Computed values

CaBi2O(BO3)2 (Pnma) was studied in the Bethe-Salpeter equation (on r²SCAN's bands), where its lowest singlet exciton binding energy from the Bethe–Salpeter equation equals 0.382 eV, its energy of the first bright exciton relative to the lowest singlet exciton equals 0.000 meV, its offset above S<sub>1</sub> of the lowest singlet exciton that is not optically dark equals 0.000 meV, its first bright exciton's total oscillator strength equals 0.95 per nm³, its first bright exciton's oscillator strength in its most strongly absorbed polarisation equals 2.8 per nm³ and its singlet–triplet exchange splitting of the lowest exciton equals 144.5 meV.

Within r2SCAN, Ti3V2Si3 (P63/mcm) is found to have a magnetic moment per atom of 0.00 Bohr magnetons per atom.

The (114) surface of TiPt12In3 (P4/mmm) was studied in r2SCAN, where its electron work function equals 5.03 eV.

perovskite calcium hafnate (start: r²SCAN) was studied in G₀W₀@r²SCAN, where its G0W0-corrected r2SCAN minimum direct band gap equals 6.88 eV and its difference between the direct and fundamental band gaps (G0W0 from r2SCAN) equals 0.00 eV.

Within r2SCAN, Ba4Ag3In (Pmm2) is found to have a V/N of 37.6 Å³ per atom.

Within r²SCAN+rVV10, orthorhombic Cd3 Cu8 Rh1 Se8 Sn4 Te8 (Imm2) is found to have a magnetic moment per atom of 0.00 Bohr magnetons per atom.

Within the study of a defect (r²SCAN+rVV10, against HSE06's band edges), interstitial Mn in orthorhombic S2 Sc2 Te1 (Immm) is found to have a defect formation energy E<sub>f</sub> (E<sub>F</sub> at midgap, most favorable chemical potentials) of -0.17 eV and an energy to form the interstitial from its elemental reservoir at a mid-gap Fermi level of -0.81 eV.

A (101) slab of chalcopyrite MgGeSb<sub>2</sub> was studied in r²SCAN+rVV10, where its γ<sub>surf</sub> equals 0.65 J/m^2.

Within r2SCAN, tetragonal Cu1 In3 Sb2 Te2 (P-4m2) is found to have a magnetic moment per atom of 0.00 Bohr magnetons per atom.

tetragonal Hg2 Mg3 Se5 (I-4m2) was studied in r²SCAN+rVV10, where its ρ<sub>calc</sub> equals 5.31 g cm⁻³, its signed distance to the hull of all other phases (positive above) equals 32 meV per atom and its E<sub>coh</sub> equals 3.00 eV/atom.

Within r²SCAN, over all directions, BiInTe (Pnma) is found to have a CBM effective mass of 0.22 m0.

Within the study of doping limits (r²SCAN, against HSE06's band edges), rhombohedral La3 O6 Rh1 (R-3) is found to have an n-type doping limit below the CBM of 1.732 eV and a Fermi-level limit for hole doping, measured upward from the top of the valence band of 0.03 eV.

Within r2SCAN, orthorhombic In1 Ir1 O4 (Cmmm) is found to have a V/N of 11.9 Å³ per atom.

In experiments on Zn2TaN3 (alloy, P63mc), the band gap is 2.4 eV (film, UV-Vis absorption). Zn2TaN3 (Cmc21) was studied in an optimally tuned hybrid with spin-orbit coupling, where its computed band gap equals 3.71 eV.

Within HSE06, trigonal Ag2 Ga1 In1 O4 (P-3m1) is found to have a magnetic moment per atom of 0.00 Bohr magnetons per atom.

monoclinic O5 Si1 Sn3 (P2<sub>1</sub>) was studied in HSE06, where its computed band gap equals 2.32 eV.